First-principles data

## Fe<sub>7</sub>Au<sub>9</sub> (space group I4/mmm), at the lattice parameters of Fe<sub>7</sub>Pd<sub>9</sub>
HSE06 hybrid DFT results
magnetic moment: 0.21 μB per atom

## TiPdNi<sub>2</sub>Ge<sub>2</sub> (space group P4mm)
DFT (PBEsol) results
magnetic moment: 0.03 μB per atom

## Li<sub>2</sub>FeBr<sub>5</sub> (space group Cm)
r2SCAN meta-GGA results
magnetic moment: 0.00 μB per atom

## Mg<sub>3</sub>MnO<sub>4</sub> (space group Cmmm)
LDA+U results
magnetic moment: 0.00 μB per atom

## SrCaNi<sub>4</sub>F<sub>12</sub> (space group C2/m)
HSE06 hybrid DFT results
magnetic moment: 0.44 μB per atom

## HfMn<sub>3</sub>Ga<sub>8</sub> (space group P3m1)
DFT (PBEsol) results
magnetic moment: 0.80 μB per atom

## BaFeTeO<sub>6</sub> (space group P312)
M08-SO results
magnetic moment: 0.22 μB per atom

## Ta2VO6 (space group P42/mnm), +3% biaxial strain in the (001) plane, other dimensions held
r2SCANh results
remark: not the ground state
magnetic moment: 0.33 μB per atom

## Cr<sub>3</sub>Pb<sub>3</sub>STe<sub>5</sub> (space group Cm)
DFT (PBEsol) results
magnetic moment: 0.99 μB per atom

## Mn<sub>5</sub>Si<sub>2</sub>Al (space group I4/mmm)
v2-sregTM results
magnetic moment: 0.72 μB per atom

## HfMoW2O10 (space group Cm, #8)
r2SCAN meta-GGA results
magnetic moment: 0.10 μB per atom

## Co<sub>3</sub>Ni<sub>8</sub> (space group C2/m)
SOGGA results
magnetic moment: 0.93 μB per atom

## Fe<sub>4</sub>Pd<sub>3</sub>Ni (space group I4/mmm), +0.8% equibiaxial strain in (001)
r2SCAN meta-GGA results
magnetic moment: 1.74 μB per atom

## Co2PtNiN (space group P4/mmm), at 10 GPa
r2SCAN meta-GGA results
magnetic moment: 0.87 μB per atom

## Fe<sub>2</sub>CoNiB<sub>4</sub> (space group Amm2), +1% equibiaxial strain in (010)
DFT (PBEsol) results
magnetic moment: 0.14 μB per atom

## UMn<sub>2</sub>Ge<sub>2</sub> (space group I4/mmm)
DFT-LDA results
magnetic moment: 1.06 μB per atom
expt.: net moment 1.2 μB/atom (roughly, at a low temperature, by pulsed-field magnetisation, on a single crystal)

## RbFeGaF<sub>6</sub> (space group P312), under +2.4% shear between [0001] and [1-100]
PBEsol+SOC results
magnetic moment: 0.44 μB per atom

## Mn<sub>2</sub>NiGe (space group P4/mmm)
PBEsol+SOC results
magnetic moment: 1.17 μB per atom

## CoNi (space group Pm-3m)
WC results
magnetic moment: 1.15 μB per atom
expt.: Co0.5Ni0.5 (alloy, Fm-3m): saturation moment per atom 1.14 μB

## Ca2MnSbO6 (space group C2/m)
r2SCANh results
remark: not the ground state
magnetic moment: 0.40 μB per atom

## GdCuIn (space group P-62m)
DFT (PBEsol) results
magnetic moment: 2.40 μB per atom

## PdFeOTe (space group Pmmn), spins 90° spiral
optB86b-vdW results
magnetic moment: 0.00 μB per atom

## KRuF<sub>6</sub> (potassium hexafluororuthenate(V)) (space group R-3)
DFT-LDA results
magnetic moment: 0.38 μB per atom

## Pt<sub>2</sub>MoS<sub>6</sub> (space group C2/m)
r2SCAN+rVV10 results
magnetic moment: 0.22 μB per atom